Simulation summary

- NpLiRbCl6 in P-31c: r²SCAN+rVV10 shifted to the HSE06 gap static refractive index n(0) 1.65, high-frequency dielectric constant 2.74, real part of the complex refractive index at 589 nm 1.68, long-wavelength birefringence 0.014, Δn(589 nm) 0.017, V-number 36
- Tl2SrUBr8 in P-1: r²SCAN+U shifted to the HSE06 gap static refractive index n(0) 1.85, high-frequency dielectric constant 3.43, real part of the complex refractive index at 589 nm 1.91, long-wavelength birefringence 0.082, Δn(589 nm) 0.102, photon energy at which the direct absorption coefficient reaches 1 μm⁻¹ 2.78 eV
- RbBePuSe3 in P21/m: r²SCAN+rVV10 shifted to the HSE06 gap static refractive index n(0) 2.20, high-frequency dielectric constant 4.84, real part of the complex refractive index at 589 nm 2.47, long-wavelength birefringence 0.253, Δn(589 nm) 0.587, photon energy at which the direct absorption coefficient reaches 1 μm⁻¹ 2.12 eV
- Sr2MnMoO6 in P21/c: r²SCAN+U shifted to the HSE06 gap static refractive index n(0) 2.29, high-frequency dielectric constant 5.24, real part of the complex refractive index at 589 nm 2.53, long-wavelength birefringence 0.008, Δn(589 nm) 0.034, photon energy at which the direct absorption coefficient reaches 1 μm⁻¹ 2.36 eV
- FeBaLiF6 in P312: r²SCAN+U shifted to the HSE06 gap static refractive index n(0) 1.48, high-frequency dielectric constant 2.19, real part of the complex refractive index at 589 nm 1.49, long-wavelength birefringence 0.009, Δn(589 nm) 0.009, V-number 61
- Na4CaCl6 in Cmcm: r²SCAN shifted to the HSE06 gap static refractive index n(0) 1.63, high-frequency dielectric constant 2.65, real part of the complex refractive index at 589 nm 1.65, long-wavelength birefringence 0.016, Δn(589 nm) 0.017, V-number 47
- InPbS2Cl in P21/m: r²SCAN+rVV10 shifted to the HSE06 gap static refractive index n(0) 2.46, high-frequency dielectric constant 6.06, real part of the complex refractive index at 589 nm 2.64, long-wavelength birefringence 0.247, Δn(589 nm) 0.336, photon energy at which the direct absorption coefficient reaches 1 μm⁻¹ 3.09 eV
- WLi3F7 in R3m: r²SCAN+U shifted to the HSE06 gap static refractive index n(0) 1.50, high-frequency dielectric constant 2.25, real part of the complex refractive index at 589 nm 1.51, long-wavelength birefringence 0.003, Δn(589 nm) 0.002, V-number 58
- CaRbICl2 in P4/mmm: r²SCAN+rVV10 shifted to the HSE06 gap static refractive index n(0) 1.71, high-frequency dielectric constant 2.91, real part of the complex refractive index at 589 nm 1.74, long-wavelength birefringence 0.027, Δn(589 nm) 0.031, V-number 34
- Na2RbH3 in Immm: r²SCAN shifted to the HSE06 gap static refractive index n(0) 1.63, high-frequency dielectric constant 2.66, real part of the complex refractive index at 589 nm 1.68, long-wavelength birefringence 0.018, Δn(589 nm) 0.024, V-number 18
- Mn2AgLiCl6 in R3: r²SCAN+U shifted to the HSE06 gap static refractive index n(0) 1.84, high-frequency dielectric constant 3.37, real part of the complex refractive index at 589 nm 1.87, long-wavelength birefringence 0.014, Δn(589 nm) 0.014, V-number 37
- Zn2TeSe in I-42d: r²SCAN+rVV10 shifted to the HSE06 gap static refractive index n(0) 2.62, high-frequency dielectric constant 6.86, real part of the complex refractive index at 589 nm 2.85, long-wavelength birefringence 0.003, Δn(589 nm) 0.012, photon energy at which the direct absorption coefficient reaches 1 μm⁻¹ 2.36 eV
- AlN2H6I3 in C2/m: r²SCAN+rVV10 shifted to the HSE06 gap static refractive index n(0) 1.95, high-frequency dielectric constant 3.80, real part of the complex refractive index at 589 nm 2.01, long-wavelength birefringence 0.190, Δn(589 nm) 0.219, V-number 22
- cubic Li3Bi in Fm-3m: r²SCAN shifted to the HSE06 gap + spin-orbit coupling static refractive index n(0) 3.37, high-frequency dielectric constant 11.3, real part of the complex refractive index at 589 nm 4.32, photon energy at which the direct absorption coefficient reaches 1 μm⁻¹ 1.15 eV, calculated absorption onset relative to the band gap 0.91 eV, photon energy at which the direct absorption coefficient reaches 10 μm⁻¹ 2.07 eV
- La6Ge3S14 in P3: r²SCAN shifted to the HSE06 gap static refractive index n(0) 2.63, high-frequency dielectric constant 6.92, real part of the complex refractive index at 589 nm 2.87, long-wavelength birefringence 0.004, Δn(589 nm) 0.018, photon energy at which the direct absorption coefficient reaches 1 μm⁻¹ 2.23 eV
- AuCa8As5 in I-4: r²SCAN+rVV10 shifted to the HSE06 gap static refractive index n(0) 3.16, high-frequency dielectric constant 10.0, real part of the complex refractive index at 589 nm 3.98, long-wavelength birefringence 0.096, Δn(589 nm) 0.232, photon energy at which the direct absorption coefficient reaches 1 μm⁻¹ 1.67 eV
- C10H19NO in P21: r²SCAN+rVV10 shifted to the HSE06 gap static refractive index n(0) 1.60, high-frequency dielectric constant 2.57, real part of the complex refractive index at 589 nm 1.62, long-wavelength birefringence 0.057, Δn(589 nm) 0.061, V-number 64
- Fe3O5B in P2/m: r²SCAN+U shifted to the HSE06 gap static refractive index n(0) 2.28, high-frequency dielectric constant 5.18, real part of the complex refractive index at 589 nm 1.98, long-wavelength birefringence 0.565, Δn(589 nm) 0.597, photon energy at which the direct absorption coefficient reaches 1 μm⁻¹ 1.07 eV
- C15H17IO3 in P-1: r²SCAN+rVV10 shifted to the HSE06 gap static refractive index n(0) 1.80, high-frequency dielectric constant 3.23, real part of the complex refractive index at 589 nm 1.84, long-wavelength birefringence 0.144, Δn(589 nm) 0.156, V-number 23
- NiAgCsCl6 in P312: r²SCAN+U+rVV10 shifted to the HSE06 gap static refractive index n(0) 2.10, high-frequency dielectric constant 4.42, real part of the complex refractive index at 589 nm 2.24, long-wavelength birefringence 0.189, Δn(589 nm) 1.134, photon energy at which the direct absorption coefficient reaches 1 μm⁻¹ 1.61 eV
- C24H16CoN10Se2 in P-1: r²SCAN+rVV10 shifted to the HSE06 gap static refractive index n(0) 1.90, high-frequency dielectric constant 3.61, real part of the complex refractive index at 589 nm 1.97, long-wavelength birefringence 0.316, Δn(589 nm) 0.352, V-number 14
- ThK2Br4Cl2 in C2/m: r²SCAN+rVV10 shifted to the HSE06 gap static refractive index n(0) 1.75, high-frequency dielectric constant 3.07, real part of the complex refractive index at 589 nm 1.79, long-wavelength birefringence 0.039, Δn(589 nm) 0.045, V-number 32
- CaBaGeSe4 in P21/m: r²SCAN+rVV10 shifted to the HSE06 gap static refractive index n(0) 2.40, high-frequency dielectric constant 5.77, real part of the complex refractive index at 589 nm 2.56, long-wavelength birefringence 0.026, Δn(589 nm) 0.049, photon energy at which the direct absorption coefficient reaches 1 μm⁻¹ 2.60 eV
- double perovskite IrLa2LiO6: r²SCAN shifted to the HSE06 gap static refractive index n(0) 2.55, high-frequency dielectric constant 6.51, real part of the complex refractive index at 589 nm 2.37, long-wavelength birefringence 0.179, Δn(589 nm) 0.697, photon energy at which the direct absorption coefficient reaches 1 μm⁻¹ 1.64 eV
- U3Tl3LiS8 in R-3m: r²SCAN+rVV10 shifted to the HSE06 gap static refractive index n(0) 2.58, high-frequency dielectric constant 6.66, real part of the complex refractive index at 589 nm 3.07, long-wavelength birefringence 0.293, Δn(589 nm) 0.819, photon energy at which the direct absorption coefficient reaches 1 μm⁻¹ 2.29 eV
- Pb2MgO2Cl2 in C2/m: r²SCAN+rVV10 shifted to the HSE06 gap static refractive index n(0) 2.08, high-frequency dielectric constant 4.31, real part of the complex refractive index at 589 nm 2.14, long-wavelength birefringence 0.052, Δn(589 nm) 0.057, V-number 22
- elpasolite BiNaRb2F6: r²SCAN shifted to the HSE06 gap + spin-orbit coupling static refractive index n(0) 1.55, high-frequency dielectric constant 2.41, real part of the complex refractive index at 589 nm 1.57, V-number 38, photon energy at which the direct absorption coefficient reaches 1 μm⁻¹ 5.56 eV, calculated absorption onset relative to the band gap 0.23 eV
- Np3AgK4O12 in Im-3m: r²SCAN shifted to the HSE06 gap static refractive index n(0) 2.08, high-frequency dielectric constant 4.33, real part of the complex refractive index at 589 nm 2.17, photon energy at which the direct absorption coefficient reaches 1 μm⁻¹ 2.98 eV, calculated absorption onset relative to the band gap 0.62 eV, photon energy at which the direct absorption coefficient reaches 10 μm⁻¹ 3.89 eV
- MoTe2 in Cmce: r²SCAN+rVV10 shifted to the HSE06 gap static refractive index n(0) 3.81, high-frequency dielectric constant 14.6, real part of the complex refractive index at 589 nm 4.69, long-wavelength birefringence 0.856, Δn(589 nm) 1.124, photon energy at which the direct absorption coefficient reaches 1 μm⁻¹ 1.45 eV; vs lab value: MoTe2 (2H, P63/mmc): refractive index = 4.84 (at 1550 nm, in the basal plane, spectroscopic ellipsometry), electronic permittivity = 20.3 (in the basal plane, infrared reflectivity); MoTe2 (P63/mmc): size of the birefringence = 1.54 (roughly, negative, for light of 1,550 nm, by spectroscopic ellipsometry, on exfoliated multilayer flakes)
- C26H20B2F8N8Pd in P-1: r²SCAN+rVV10 shifted to the HSE06 gap static refractive index n(0) 1.83, high-frequency dielectric constant 3.35, real part of the complex refractive index at 589 nm 1.90, long-wavelength birefringence 0.552, Δn(589 nm) 0.650, V-number 15
- Ag2H2P2O7 in Fddd: r²SCAN shifted to the HSE06 gap static refractive index n(0) 1.70, high-frequency dielectric constant 2.88, real part of the complex refractive index at 589 nm 1.71, long-wavelength birefringence 0.021, Δn(589 nm) 0.022, V-number 59
- orthorhombic CuTa2O6 in Pmmm: r²SCAN shifted to the HSE06 gap static refractive index n(0) 2.14, high-frequency dielectric constant 4.60, real part of the complex refractive index at 589 nm 2.20, long-wavelength birefringence 0.108, Δn(589 nm) 0.119, V-number 27